Calculated properties

Formula	Space group	System	Theory	Remark	Result	experimental value
tetragonal SrRh2SiGe	I4mm, #107	-	PBEsol	-	density of states N(E) averaged over approximately EF ± 0.2 eV 0.314 states/eV per atom; isotropic shear modulus μ (Hill approximation) 69.44 GPa; VRH-averaged elastic modulus E 169.8 GPa; total energy with respect to the Cm structure -3.76 meV per atom; VRH Poisson's ratio 0.223; polycrystalline longitudinal elastic wave velocity vl 5.169 km/s	-
tetragonal InO	P4_12_12, #92	-	PBEsol+D3(BJ)	-	calculated minimum direct band gap 2.527 eV	-
rhombohedral Cd2Zn3Se3Te2	R3m, #160	-	HSE06	-	calculated minimum direct band gap 0.836 eV	-
C8H2Cl4O4	C2/m	on the lattice of C8H2Br4O4	SevenNet-0+D3(BJ) (machine-learned potential)	-	min. optical phonon freq. at Γ (imag. as negative) -43.89 cm⁻¹	-
monoclinic C28H14O6	P2_1/c, #14	at a pressure of 2 GPa	r2SCAN	-	effective mass of electrons 2.06 m0	-
MgZnO2	Cm	-0.8% biaxial strain in the (001) plane	PBEsol+D3	-	calculated Eg 1.91 eV	MgZnO2 (alloy, P63mc): band gap 4.5 eV (film)
monoclinic MgGeIn2Ga2O8	Cm, #8	-	SevenNet-0 (machine-learned potential)	doubtful: it relaxed to a cell whose proportions differ from the given one's by over 8%; without LO-TO splitting	highest phonon wavenumber at q = 0 (without LO–TO splitting) 610 cm⁻¹	-
Sc3Ga2Al2N7	R3m	+2.4% uniaxial strain along [11-20], other dimensions held	r²SCAN+D3(BJ)-ATM	doubtful	effective mass of electrons 0.44 m0	-
tetragonal LaBi	P4/mmm, #123	-	N12	-	V/N 31.4 Å³/atom	-
hexagonal TaNbPd6	P-6m2, #187	-	optB88-vdW	-	density of states N(E) averaged over approximately EF ± 0.2 eV 0.526 states/eV per atom	-
Sc8Te3Se9	C2	+3% biaxial strain in the (010) plane	HSE06	-	maximum distance from Te to its first-shell neighbors 2.980 Å; strain perpendicular to the (010) plane -1.802 %	-
monoclinic TaTi2S2Se4	Cm, #8	in the unit cell of TaSn2S2Se4	PBEsol	-	density of states N(E) averaged over approximately EF ± 0.2 eV 0.695 states/eV per atom; DOS spin polarization near EF 62.77 %; maximum local spin moment 0.421 μB	-
YInIr2O7	Imma	-	LDA	-	density of states N(E) averaged over approximately EF ± 0.4 eV 0.470 states/eV per atom	-
CO2-III	Cmce	+2.4% uniaxial strain along [100]	DD-r²SCANH	-	calculated Eg 11.93 eV	-
Rb2KAg3Sb2	R-3m	-	mBJ	-	effective mass of electrons 0.40 m0	-
rhombohedral RbBrCl2	R-3m, #166	+1% equibiaxial strain in (0001)	r2SCAN	-	effective mass of electrons 1.14 m0	-